With r2SCAN meta-GGA, we obtain for ScP (space group #194) (starting prototype: NiAs) a cell volume per atom of 19 Å3/atom. As measured, ScP (Fm-3m) has a volume of 18.74 Å³/atom (diffraction).
With DFT (PBEsol), we obtain for CdBe₂S₃ (space group #9) (in the MgBe₂S₃ lattice) a threshold energy for strong absorption (10 per micrometer) of 3.760 eV, a reflectance at 589 nm of 20.43 %, an optical constant n at 589 nm of 2.650, an imaginary part of the refractive index at 589 nm of 0.000, an optical constant n at 193 nm of 3.013 and an imaginary part of the refractive index at 193 nm of 2.157.
With MACE-MPA-0 (machine-learned potential), we obtain for In₇NP₆ (space group #160) an enthalpy of formation of -0.1 eV/atom.
Calculations on TaMoSi2 (space group R-3m) with DFT (PBEsol) yield an enthalpy of formation of 0.1 eV/atom.
With PET-OMat-S (machine-learned potential), we obtain for Ge₃SiC₂ (space group #8) (at 2.5 GPa) a cell volume per atom of 15 Å3/atom.
Calculations on beta-SnS ((001) in-plane biaxial strain of +1%) with HSE06 hybrid DFT yield a calculated direct band gap of 1.226 eV, a total energy per atom referenced to zero strain of 0.756 meV/atom and an average in-plane stress (σxx + σyy)/2 (tensile > 0) of 0.508 GPa. As measured, unstrained SnS (orthorhombic puckered-layer (Pmcn), Pnma) has a smallest direct gap of 1.28 eV (300 K, polarized reflection/transmission).
Calculations on BaLuP₂O₈ (space group #164) with HSE06 hybrid DFT yield a calculated bandgap energy of 0.0 eV.
Calculations on Fe₂PdNi₅ (space group #55) ((001) in-plane biaxial strain of -0.5%) with MACE-MPA-0 (machine-learned potential) yield a total energy per atom referenced to zero strain of 0.481 meV/atom and an average in-plane stress (σxx + σyy)/2 (tensile > 0) of -1.323 GPa.
With DFT (PBEsol), we obtain for Hf2ZrO (space group Cc) a bulk modulus of 153 GPa.
Calculations on VPt₂Se₃Te₃ (space group #156) with r2SCAN+D3(BJ) yield an enthalpy of formation of -0.5 eV/atom.
With rev-vdW-DF2, we obtain for CaCoNi3O8 (space group R-3m) (remark: doubtful: it includes the strain energy of another functional's geometry) an enthalpy of formation of -1.4 eV/atom.
Calculations on Sc₅IrGa₂ (space group #139) with r2SCAN+SOC yield a cell volume per atom of 19 Å3/atom.
With DFT (PBEsol), we obtain for Gd₂CN₂O₂ (space group #164) a density ρ of 6.438 g/cc, an average nearest-neighbor distance of 1.818 Å, a lattice parameter a of 3.754 Å, a c of 8.167 Å and an average distance from the Gd site to its 7 nearest neighbors of 2.398 Å. Measurements on Gd2CN2O2 (P-3m1) find a = 3.781 Å (powder X-ray diffraction).
Calculations on Bi2WO6 (space group Aea2) (+2% biaxial strain in the (100) plane) with r2SCAN meta-GGA yield an electron effective mass m* of 1.19 m₀.
With MACE-MPA-0 (machine-learned potential), we obtain for orthorhombic CaTiO₃ a cell volume per atom of 11 Å3/atom. Measurements on CaTiO3 (Pnma) find a volume of 11.18 Å³/atom (298 K, diffraction).
Calculations on PbMg₂O₃ (space group #71) with SCAN0 yield a calculated bandgap energy of 3.6 eV.
Calculations on YbPdAs (space group #189) with HSE12 (remark: 4f levels left out) yield a calculated bandgap energy of 0.0 eV.
Calculations on Cr₃Nb₇ (space group #12) with DFT (PBEsol) yield a bulk modulus of 199 GPa.
With optPBE-vdW, we obtain for MnCo₅Al₆ (space group #65) a near-Fermi-level density of states (DOS, window half-width ≈ 0.4 eV) of 0.568 states/eV per atom, a near-EF spin polarization of -38.24 % and a maximum local spin moment of 1.229 μ_B.
With r2SCAN meta-GGA, we obtain for Ni₂Cu (space group #71) a magnetic moment of 0.4 μ_B/atom.
With SevenNet-l3i5 (machine-learned potential), we obtain for a sheet of InTe (remark: without LO-TO splitting) a highest optical phonon frequency at Γ of 186 1/cm.
With rVV10, we obtain for Sn2H2Cl4 (space group P21/c) (at 2 GPa) an electron effective mass m* of 1.06 m₀.
With DFT (PBEsol), we obtain for LiMnAs (space group #129) ((100) in-plane biaxial strain of +0.5%) a cell volume per atom of 17 Å3/atom. When unstrained LiMnAs (P4/nmm) is measured, the volume is 18.72 Å³/atom (diffraction).
With N12, we obtain for L12 NbCo₃ (under uniaxial strain of -1.6% in the [001] direction) a cell volume per atom of 12 Å3/atom.
Calculations on Fe₄PtPdNi₂ (space group #65) (at 10 GPa) with MVS yield a magnetic moment of 1.7 μ_B/atom.
Calculations on CeMnFeGe₂ (space group #119) with r2SCAN+SOC yield a magnetic moment of 1.1 μ_B/atom.
With optB88-vdW, we obtain for C₈H₁₂O₄ (space group #2) (at 4 GPa) a calculated direct band gap of 3.154 eV.
With GLLB-SC, we obtain for C₆H₁₆O₄P₂ (space group #2) (at 8 GPa) a calculated direct band gap of 6.132 eV.
Calculations on YTiGe (space group #129) with HSE06 hybrid DFT yield a near-Fermi-level density of states (DOS, window half-width ≈ 0.2 eV) of 0.726 states/eV per atom, a Hill-averaged shear modulus GH of 56.81 GPa, a Hill-averaged Young's modulus of 141.8 GPa, an elastic stiffness c11 of 164.7 GPa, an elastic stiffness c12 of 75.01 GPa and an elastic stiffness c13 of 55.30 GPa.
Calculations on Zr3TiSb4 (space group P-6m2) (P-6m2 order with 0% unlike pairs) with MACE-MPA-0 (machine-learned potential) yield an enthalpy of formation of -0.6 eV/atom.
With DFT-LDA, we obtain for RhCu₃Al₃ (space group #160) a near-Fermi-level density of states (DOS, window half-width ≈ 0.2 eV) of 0.396 states/eV per atom.
Calculations on Ge₂N₂O (space group #36) (under uniaxial strain of +2% in the [010] direction) with DFT (PBEsol) yield a calculated bandgap energy of 2.8 eV.